{"formula": "In2GaSb3 (11-20) surface", "sg": "P3m1", "case": "d_slab = 9.0 Å", "xc": "RPBE+D3", "ionisation energy [eV]": 4.32}
{"formula": "GaAlO3 (0001) surface", "sg": "R-3", "case": "d_slab = 17.9 Å", "xc": "WC", "ionisation energy [eV]": 6.63}
{"formula": "2H-GaAs (11-20) surface", "case": "d_slab = 12.2 Å", "experimental value": "GaAs (phase not stated): ionisation energy 5.47 eV (photothreshold)", "xc": "DFT-LDA", "ionisation energy [eV]": 5.22}
{"formula": "ordered GeS0.5Se0.5", "sg": "P21/m", "case": "2D sheet, 3L", "experimental value": "GeS0.5Se0.5 (alloy, Pnma): ionisation energy 5.6 eV (XPS)", "xc": "HSE06@PBE", "ionisation energy [eV]": 4.92}
{"formula": "Cu4OS (110) surface", "sg": "P-43m", "case": "d_slab = 6.4 Å", "xc": "DFT-LDA", "ionisation energy [eV]": 5.55}
{"formula": "GaAl5N6", "case": "film, in (10-10) orientation,, t_film ≈ 9 Å, surface ∥ parent {11-20}_hex, In replacing the outermost Al", "xc": "GGA-PBEsol", "ionisation energy [eV]": 5.20}
{"formula": "reidite (ZrSiO4)", "case": "(001) face, d_slab = 8.0 Å", "xc": "GGA-PBE", "ionisation energy [eV]": 7.37}
{"formula": "BaHgO2 (11-20) surface", "sg": "R-3m", "case": "d_slab = 8.4 Å", "xc": "GGA-PBE", "ionisation energy [eV]": 4.19}
{"formula": "CsRbPt3S4", "sg": "Fmm2", "case": "(110) surface, 5.5 Å film", "xc": "GGA-PBE", "ionisation energy [eV]": 3.34}
{"formula": "AlGa5Se3S3", "case": "sheet", "xc": "DFT-LDA", "remark": "doubtful", "ionisation energy [eV]": 5.59}
{"formula": "ordered GaP0.2As0.4Sb0.4 (100) surface", "sg": "Imm2", "case": "d_slab = 8.3 Å", "xc": "BLYP", "ionisation energy [eV]": 4.45}
{"formula": "MgLa2TiO6 (010) surface", "sg": "P21/c", "case": "d_slab = 11.1 Å", "xc": "GGA-PBE", "ionisation energy [eV]": 5.74}